cubic BaFeO3, biaxial ε∥ = -1.2%, (111) plane / LAK / magnetization M: 0.8 μ_B/atom; vs experimental value: unstrained BaFeO3 (cubic perovskite, Pm-3m): saturation moment per atom = 0.7 μB (powder, in a saturating field, magnetisation)
dimanganese nitride (Pnnm, No. 58) / HSE06 hybrid DFT (remark: doubtful: it relaxed to a cell whose proportions differ from the given one's by over 8%) / magnetization M: 3.0 μ_B/atom